{"formula": "tetragonal Ti2CuSb3", "sg": "P-4m2", "xc": "DFT (r2SCAN)", "largest site-resolved magnetic moment [μ_B]": 0.19, "Js [T]": 0.05, "abs(P(EF)) [%]": 14}
{"formula": "tetragonal Gd3Pd2Au7", "sg": "P4/mmm", "xc": "DFT (r2SCAN)", "largest site-resolved magnetic moment [μ_B]": 7.05, "Js [T]": 0.00, "abs(P(EF)) [%]": 0.0, "energy change from FM to the most stable non-FM ordering [meV per magnetic atom]": -5.9}
{"formula": "tetragonal LaFeSn2", "sg": "P4/nmm", "xc": "DFT (r2SCAN)", "largest site-resolved magnetic moment [μ_B]": 2.97, "Js [T]": 0.00, "abs(P(EF)) [%]": 0.0, "energy change from FM to the most stable non-FM ordering [meV per magnetic atom]": -102}
{"formula": "monoclinic LiCrO2 (lithium chromite)", "sg": "C2/m", "xc": "r2SCAN+U", "largest site-resolved magnetic moment [μ_B]": 2.35, "Js [T]": 0.00, "energy change from FM to the most stable non-FM ordering [meV per magnetic atom]": -70, "experiment": "LiCrO2 (R-3m): ordered moment 2.68 μB (for Cr, neutron diffraction)"}